Simulation summary

ordered Mo₀.₅W₀.₅Te₂ [P3̄m1, No. 164] / rev-vdW-DF2 / mean atomic volume: 25.4 Å³/atom
Hf2TiVO8 [Cm], -2.25% uniaxial strain along [001] / PBE+U / maximum local spin moment: 1.055 μB
Co₂TaTiSi₂ [P2₁/m, No. 11] / PET-OMat-S (machine-learned potential) / B0: 197 GPa
SiO₂ (silicon dioxide) [Fd3̄m, No. 227] / PBEsol+D3(BJ) / computed Eg: 5.46 eV; vs experiment: SiO2 (hexagonal, P3121): band gap 8.9 eV (direct)
2H-WSe2 [P63/mmc], -3.6% biaxial strain in the (0001) plane / PET-OMat-S+D3(BJ) (machine-learned potential) / min. optical phonon freq. at Γ (imag. as negative): 22.03 cm-1
GaGdMg [P6̄2m, No. 189] / DFT-PBEsol / maximum local spin moment: 6.971 μB
NbNiBa₂O₆ [Fm3̄m, No. 225] / DFT-r2SCAN / magnetization M: 0.10 Bohr magnetons per atom
cubic gallium(III) phosphide, -3% biaxial strain in (001), no Poisson relaxation / GFN1-xTB (tight binding) (remark: without LO-TO splitting) / highest optical phonon frequency at Γ: 337 cm-1; vs experiment: unstrained GaP (F-43m): highest zone-centre phonon 366 cm⁻¹ (300 K, infrared reflectivity)
Al5InAs6 [P31m] / PET-OMAD-S (machine-learned potential) / mean atomic volume: 23.7 Å³/atom
BiSb₃Te₆ [R3̄m, No. 166] / PET-OMat-S+D3(BJ) (machine-learned potential) / mean atomic volume: 32.5 Å³/atom
NiAs-type titanium monoselenide [P6₃/mmc, No. 194] / PET-OMat-S (machine-learned potential) / mean atomic volume: 17.2 Å³/atom; vs experiment: volume 17.06 Å³/atom (diffraction)
SnReS2Se2, sheet / optB86b-vdW / E_vac − EF: 5.44 eV